Q: What does hybrid DFT (HSE06) give for Ga_Fe (next to 4 Fe, 3 Ni and 5 Pt) in triclinic Fe5Pt4Ni4 (P-1) (1 in 10) (remark: doubtful: it includes the strain energy of another functional's geometry)?
A: The energy of substitution is -0.69 eV.

Task: estimate the PBEsol+DMFT result for trigonal CrSeBr (P3m1).
Answer: highest long-lived on-site d-electron moment in the paramagnetic (PM) phase 3.265 Bohr magnetons and maximum instantaneous local moment of a d shell 3.466 Bohr magnetons

Q: What does hybrid DFT (HSE06) give for O_S in rhombohedral Pd3In2S2 (R-3m) (1 in 8)?
A: The energy of substitution is 0.30 eV.

Task: estimate the MS1 result for the (010) surface of MgBeCd2Te4 (Cm) (6.6 Å film).
Answer: CBM depth below vacuum 3.40 eV

Q: What does DFT (LDA) give for Mo substituting for Sn in SnSb2Te4 (R-3m) (1 in 4) (remark: doubtful: it includes the strain energy of another functional's geometry)?
A: The energy of substitution is 2.45 eV.

Q: What does hybrid DFT (HSE06) give for the (100) facet of tetragonal CaY2As2 (P4/mbm) (11.6 Å film) (remark: doubtful: this k-mesh is coarse for a metal)?
A: The electron work function is 3.58 eV.

Task: estimate the DFT (PBEsol) result for Zn2Pt19Ag15 (Cm) (middle pair).
Answer: density of states within about 0.4 eV of the Fermi energy 0.709 states/eV per atom

Task: estimate the DFT (PBEsol) result for triclinic MgCdZn4S2Se4 (P1).
Answer: directionally averaged hole effective mass (harmonic mean) 0.303 m_0, isotropic shear modulus μ (Hill approximation) 24.27 GPa, E_Hill 64.52 GPa, highest phonon frequency at q = 0 for the cell used in the calculation 333.5 cm^-1, energy relative to the composition-weighted average of MgZn2SSe2 and CdZn2SSe2 in their Cm forms -0.267 meV atom⁻¹ and isotropic Poisson ratio (VRH) 0.329

Task: estimate the TASK result for the (010) facet of orthorhombic Pd4Cu5 (Immm) (8.0 Å film).
Answer: density of states within about 0.2 eV of the Fermi energy 0.522 states/eV per atom

Task: estimate the HSE06+D3 result for an atomically thin sheet of trigonal Ag2TeI6 (P-31m) (4 layers).
Answer: CBM depth below vacuum 4.27 eV

Task: estimate the hybrid DFT (HSE06) result for hexagonal Sc3MnAl3Si2 (P-62m) (remark: not the ground state).
Answer: density of states within about 0.2 eV of the Fermi energy 0.391 states/eV per atom, DOS spin polarization near EF -17.66 % and largest local magnetic moment (spin contribution) 3.422 Bohr magnetons

Task: estimate the DFT (r2SCAN) result for V_Zn^{0} (5-fold site) in tetragonal Ba2MgZn3Ga4 (P-4m2) (30-atom cell, from the pure elements).
Answer: defect formation enthalpy ΔHf 1.18 eV

Task: estimate the r2SCANh result for monoclinic InAl2GaAs2Sb2 (Cm).
Answer: calculated band gap 1.19 eV

Q: What does BEEF-vdW give for Ge_Sn^{0} (next to 3 Ge and 1 Sn) in monoclinic SnGe (Cm) (36-atom cell, Ge-rich) (remark: doubtful: it includes the strain energy of another functional's geometry)?
A: The defect formation enthalpy ΔHf is -0.01 eV.

Task: estimate the rev-vdW-DF2 result for a sheet of CoSbS3 (C2/m) (1 layer).
Answer: cleaving energy 0.36 J m-2

In experiments on HfS1.2Se0.8 (alloy, CdI2-type layered hexagonal, P-3m1), the band gap is 1.66 eV (300 K, optical absorption).
Q: What does rev-vdW-DF2 give for monoclinic Hf5S6Se4 (C2/m)?
A: The calculated largest eigenvalue gap in the neighborhood of the Fermi level is 0.827 eV and the calculated gap between the highest occupied and lowest unoccupied levels is 0.827 eV.